Calculations on ordered Ba₀.₂₅Sr₀.₇₅O (space group Pm3̄m, no. 221) (-2% biaxial strain in the (001) plane) with HSE06+BSE yield a refractive index at λ = 589 nm from the Bethe–Salpeter equation of 2.013.
Calculations on Cd5S2SeTe2 (space group I-4m2) with HSE06 yield a calculated E_g^dir of 1.303 eV and a reciprocal of the direction-averaged inverse hole effective mass of 0.314 m₀.
Calculations on Ti₄MoCu₃ (space group P4/mmm, no. 123) with BEEF-vdW yield an E_form of -0.07 eV atom⁻¹.
With PET-MAD-S 1.6 (machine-learned potential), we obtain for Na2MgSbH (space group P4/mmm) a frequency of the lowest Γ-point optical mode (negative values denote imaginary frequencies) of -359.9 cm^-1.
With HSE06, we obtain for chalcopyrite CGSe a V/N of 22.2 Å³ per atom. Measurements on it find a volume of 21.76 Å³/atom (293 K, diffraction).
Calculations on PbCdSn2Se4 (space group P2/m) (+1.6% biaxial strain in the (001) plane) with PBEsol yield a frequency of the lowest Γ-point optical mode (negative values denote imaginary frequencies) of 32.24 cm^-1.
With WC, we obtain for Mg₆Tl₂N (space group Fm3̄m, no. 225) a D(E) averaged from about 0.2 eV below to about 0.2 eV above E_F of 0.428 states/eV per atom.
With HSE06, we obtain for ordered Mg₀.₇₅Zn₀.₂₅Se (space group Amm2, no. 38) a calculated E_g^dir of 3.185 eV.